Calculated properties

DFT (r2SCAN) predicts that InZr5 [Cmmm] has a lattice constant a of 4.467 Å, a lattice constant b of 13.77 Å, a lattice constant c of 4.443 Å, a density of 6.939 g/cm³ and a mean distance to the nearest neighbour of 3.150 Å.
hybrid DFT (HSE06) predicts that Al3As5In2 [I-4m2] (pressure: 4 GPa) has a lattice constant a of 4.062 Å, a lattice constant c of 28.75 Å, a density of 4.797 g/cm³, a mean distance to the nearest neighbour of 2.460 Å, a shortest distance from As to its first shell of neighbours of 2.430 Å and a longest distance from As to its first shell of neighbours of 2.575 Å.
DFT (r2SCAN) predicts that SnSi3 [P-6m2] (-0.5% uniaxial strain along [0001]) has a lattice constant a of 4.027 Å, a lattice constant c of 13.30 Å, a density of 3.607 g/cm³, a mean distance to the nearest neighbour of 2.417 Å, a shortest distance from Sn to its first shell of neighbours of 2.527 Å and a longest distance from Sn to its first shell of neighbours of 2.597 Å.
DFT (r2SCAN) gives BeS3Zn2 [Imm2] a lattice constant a of 3.675 Å, a lattice constant b of 11.04 Å, a lattice constant c of 5.240 Å, a density of 3.686 g/cm³ and a mean distance to the nearest neighbour of 2.186 Å.
hybrid DFT (HSE06) predicts that CdTiTeO6 [P312] has a lattice constant a of 5.145 Å, a lattice constant c of 4.849 Å, a density of 5.735 g/cm³ and a mean distance to the nearest neighbour of 1.969 Å.
DFT (r2SCAN) predicts that Ni2ScTi [P4/mmm] has a lattice constant a of 3.030 Å, a lattice constant c of 6.348 Å, a density of 5.989 g/cm³ and a mean distance to the nearest neighbour of 2.602 Å.
DFT (r2SCAN) gives CaGa2Ru [P4/mmm] a lattice constant a of 3.161 Å, a lattice constant c of 7.094 Å, a density of 6.573 g/cm³ and a mean distance to the nearest neighbour of 2.743 Å.
DFT (r2SCAN) predicts that LuSe8V2Y [I-4] (-0.75% biaxial strain parallel to (001)) has a lattice constant a of 6.343 Å, a lattice constant c of 14.68 Å, a density of 5.607 g/cm³, a mean distance to the nearest neighbour of 2.391 Å, a shortest distance from V to its first shell of neighbours of 2.286 Å and a longest distance from V to its first shell of neighbours of 2.292 Å.
DFT-PBEsol gives Ag5F8In [I-4] a lattice constant a of 7.104 Å, a lattice constant c of 7.252 Å, a density of 7.315 g/cm³ and a mean distance to the nearest neighbour of 2.273 Å.
r²SCAN+rVV10 predicts that GeTe [P3m1] has a lattice constant a of 3.942 Å, a lattice constant c of 4.589 Å, a density of 5.383 g/cm³, a mean distance to the nearest neighbour of 2.748 Å and a mean distance from Ge to its 3 nearest neighbours of 2.748 Å. In experiments on GeTe (R3m), the density is 6.14 g/cm³.
DFT (r2SCAN) predicts that S3SeSn2 [Ima2] (-3% biaxial strain parallel to (001)) has a lattice constant a of 7.306 Å, a lattice constant b of 10.23 Å, a lattice constant c of 7.547 Å, a density of 4.859 g/cm³, a mean distance to the nearest neighbour of 2.570 Å and a shortest distance from S to its first shell of neighbours of 2.551 Å.
DFT (r2SCAN) gives AsPSnZn [R3m] a lattice constant a of 4.062 Å, a lattice constant c of 20.12 Å, a density of 5.025 g/cm³ and a mean distance to the nearest neighbour of 2.463 Å.
DFT-PBEsol gives Ba2In2O5 [Ima2] a lattice constant a of 16.53 Å, a lattice constant b of 6.135 Å, a lattice constant c of 5.955 Å, a density of 6.426 g/cm³ and a mean distance to the nearest neighbour of 2.208 Å. When it is measured, a = 16.754, b = 6.105, c = 5.973 Å (diffraction, on the paper's own axes).
DFT (r2SCAN) predicts that Mg2SSe [R-3m] (-0.5% biaxial strain parallel to (0001)) has a lattice constant a of 3.749 Å, a lattice constant c of 18.51 Å, a density of 3.529 g/cm³, a mean distance to the nearest neighbour of 2.642 Å, a shortest distance from Mg to its first shell of neighbours of 2.624 Å and a longest distance from Mg to its first shell of neighbours of 2.693 Å.
DFT-PBEsol predicts that O2Ti [Pna2_1] (uniaxially strained by -2% along [010]) has a lattice constant a of 5.944 Å, a lattice constant b of 8.167 Å, a lattice constant c of 5.944 Å, a density of 1.839 g/cm³, a mean distance to the nearest neighbour of 1.803 Å and a shortest distance from O to its first shell of neighbours of 1.803 Å. Experiment gives unstrained O2Ti (rutile, P42/mnm) a density of 4.23 g/cm³.
DFT (r2SCAN) gives Mg4SSe2Te [P-4m2] a lattice constant a of 4.269 Å, a lattice constant c of 11.85 Å, a density of 3.188 g/cm³, a mean distance to the nearest neighbour of 2.569 Å, a shortest distance from Se to its first shell of neighbours of 2.579 Å and a longest distance from Se to its first shell of neighbours of 2.588 Å.